HfSn₂S₅Se [Cm, monoclinic], under 1.5 GPa by r2SCAN+rVV10 → maximum first-shell Sn–neighbour separation r_max 2.664 angstrom, relative volume variation -4.448 %
tetragonal rutile stannic oxide by GLLB-SC → electron effective mass m* 0.25 m₀ [measured: electron mass = 0.3 m_e (density-of-states)]
C₄H₄Cl₂ [P1̄, triclinic] by G0W0+BSE → binding energy Eb of the lowest-energy direct exciton 0.889 eV, lowest dipole-allowed exciton energy 4.728 eV, real part of the complex refractive index at 589 nm with excitonic effects 1.746
Li₂CdSiS₂Se₂ [Cc, monoclinic] by SevenNet-l3i5 (machine-learned potential) → V/N 23 Å3/atom
manganese(II) selenide [P3̄m1, trigonal], -2% equibiaxial strain in (0001) by hybrid DFT (HSE06) (remark: doubtful: the result may have an error that comes from the set-up or the analysis) → optical transition energy (median) 6.518 eV
CaGa4O7 [C2/c], +2.4% uniaxial strain along [100] by GFN1-xTB (tight binding) → V/N 13 Å3/atom [measured: unstrained CaGa4O7 (C2/c): volume = 13.36 Å³/atom (diffraction)]
Fe₅B₂ [Cmmm, orthorhombic] by SevenNet-0 (machine-learned potential) (remark: without LO-TO splitting) → highest-frequency Γ mode without LO–TO splitting 675 cm⁻¹
LaScO₂Se [Cmcm, orthorhombic] by MACE-MPA-0 (machine-learned potential) (remark: without LO-TO splitting) → highest-frequency Γ mode without LO–TO splitting 600 cm⁻¹
ordered Si₀.₅Sn₀.₅ [Fm3̄m, cubic] by DFT (r2SCAN) → V/N 22 Å3/atom
Mg3NbAu4 [P4/mmm] by PBEsol+DMFT → largest paramagnetic-state d-shell local moment at long times 0.182 μB, maximum short-time (τ = 0) d-shell moment 1.796 μB, mass enhancement factor 1.085
CaSbAsO₆ [P3̄1m, trigonal] by DFT (LDA) (remark: doubtful: it includes the strain energy of another functional's geometry) → formation energy from the elements -2.0 eV atom⁻¹
Al₅InP₂As₄ [P3m1, trigonal] by DFT (r2SCAN) → electron effective mass m* 0.33 m₀
Fr5BrClI3 [P1], Cm order with 37% unlike pairs by DFT (PBEsol) → V/N 53 Å3/atom
V₂ReS₆ [Cm, monoclinic], +1.5% strain along [010], no Poisson relaxation by DFT (LDA) → density of states N(E) averaged over approximately EF ± 0.2 eV 0.428 states/eV per atom
TaNb3AsP3 [Cm], at 10 GPa by DFT (LDA) → density of states N(E) averaged over approximately EF ± 0.2 eV 0.137 states/eV per atom
K4CdZnSn2 [C2/m], C2/m order with 33% unlike pairs by vdW-DF-C09 (remark: doubtful: it includes the strain energy of another functional's geometry) → formation energy from the elements -0.2 eV atom⁻¹
SrAl₆ [P4/mmm, tetragonal] by DFT (PBEsol) (remark: doubtful: the cell is unstable against strain in DFT) → C11 101.8 GPa, C12 18.22 GPa, C13 32.21 GPa, C33 170.5 GPa, C44 -93.62 GPa
niobium diphosphide [C2/m, monoclinic], -3% (010) biaxial strain, out-of-plane dimension fixed by hybrid DFT (HSE06) → calculated Eg 0.0 eV
LuRu₂GeC [Cmcm, orthorhombic] by PET-OMat-S (machine-learned potential) → formation energy from the elements -0.5 eV atom⁻¹
Ba2ZnSeO6 [Fm-3m], +2.4% uniaxial strain along [001] by DFT (r2SCAN) → strain-induced change in total energy 1.250 meV per atom
VTa₈ [I4/mmm, tetragonal] by DFT (PBEsol) (remark: without LO-TO splitting) → highest-frequency Γ mode without LO–TO splitting 205 cm⁻¹
SbSeCl [Pm] by rVV10 → energy difference ΔE with respect to the P21/m ordered configuration 132.3 meV per atom
Heusler NbCo₂Al [Fm3̄m, cubic] by DFT (PBEsol) → V/N 13 Å3/atom
Ba₃SeO₆ [R3̄, rhombohedral] by WC (remark: doubtful) → hole effective mass (harmonic mean over directions) 2.496 m₀
CrGaSe₃ [P2₁/m, monoclinic], antiferromagnetic order between adjacent (010) planes by DFT (LDA) → total magnetic moment per atom 0.0 Bohr magnetons per atom
Na₂TeF₆ [P3̄1m, trigonal], 67% unlike-species pairs, P3̄1m ordering by PET-MAD-S 1.6+D3(BJ) (machine-learned potential) → V/N 14 Å3/atom
CsCl-type cobalt monosilicide, +1% strain along [111], no Poisson relaxation by PBEsol+SOC → density of states N(E) averaged over approximately EF ± 0.2 eV 0.902 states/eV per atom, largest local magnetic moment (spin contribution) 0.486 μB, largest orbital moment magnitude on any atom 0.012 μB
Mg₂B₃ [C2/m, monoclinic] by DFT (r2SCAN) (remark: doubtful: the cell's symmetry or starting geometry may have kept it from a lower structure) → mean first-shell distance at the B site 1.556 angstrom
HfTi₃CN₂ [P1, triclinic], [100] axis strained uniaxially by -2.4% by DFT (r2SCAN) → V/N 12 Å3/atom
stannite-type copper zinc silicon sulfide, +1.6% (110) biaxial strain, out-of-plane dimension fixed by hybrid DFT (HSE06) → E_onset (α = 10 μm⁻¹) 3.853 eV, reflectance R at λ = 589 nm 18.23 %, real refractive index (589 nm) 2.490, extinction coefficient at 589 nm 0.000, real refractive index (193 nm) 2.533, extinction coefficient at 193 nm 1.459
HfPdNiAl [P6̄m2, hexagonal] by RPA@r2SCAN → formation energy from the elements -0.7 eV atom⁻¹
Rh₂NiCu₅ [C2/m, monoclinic] by PET-OMat-S (machine-learned potential) → formation energy from the elements 0.1 eV atom⁻¹